## Pd2La2Ca [P4/mbm]
DFT-PBEsol results
density of states within about 0.4 eV of the Fermi level: 0.876 states/eV per atom

## CsCl2 [I4/mmm], Ba_Cs, 1/10 substitution
BEEF-vdW results
calculated widest gap near the Fermi level: 0.964 eV
calculated gap between filled and empty levels: 0.964 eV

## PbSnO3 [R-3]
HSE03 results
calculated band gap: 3.91 eV
measured: PbSnO3 (Fd-3m): band gap = 2.8 eV (powder, UV-vis diffuse reflectance)

## GaAl3PAs3 [Amm2], neutral As-on-P antisite, 64-atom cell
HISS results
calculated widest gap near the Fermi level: 2.317 eV
calculated gap between filled and empty levels: 2.317 eV

## Ta2Hf2C3N [Pmmm], neutral C_i, supercell size: 32 atoms, reference: pure elements
DFT-HSE06 results
remark: doubtful: it includes the strain energy of another functional's geometry
formation energy: 3.86 eV

## Cs3F2Cl(10-10) surface [P-3m1], 3.8 Å thick film
SevenNet-l3i5 (machine-learned potential) results
surface energy: 0.21 J/m2

## MnBaP2S8 [P-3], Si_P, 1/6 substitution
PBEsol+DMFT results
largest lasting moment of a d shell in the paramagnet: 3.280 μB
largest instantaneous moment of a d shell: 3.505 μB

## ordered In0.5Al0.5P0.5Sb0.5(11-20) surface [P3m1], 8.5 Å thick film
DFT-HSE06 results
electron affinity: 3.64 eV

## TiS2I2, sheet
r2SCAN+D3(BJ) results
ionization potential: 6.12 eV

## ordered Cd0.5Zn1.5SnO4 [R-3m], neutral Zn_Sn, cell size N_atoms = 28
DFT-r2SCAN results
net spin moment of the cell: 2 μB
largest spin moment on one atom: 0.377 μB

## NiNa2O2 [Cmc21], Cr_Ni, 1/6 substitution
DFT-r2SCAN results
lattice constant a: 2.830 Å
lattice constant b: 10.13 Å
lattice constant c: 8.272 Å
mean distance from the doped site to its 4 nearest neighbours: 1.972 Å
change in volume per atom: 1.955 %

## ordered Mg0.2Cd0.4Hg0.4S(100) surface [I-4m2], 6.2 Å thick film
r2SCAN+D4 results
calculated smallest direct gap: 1.514 eV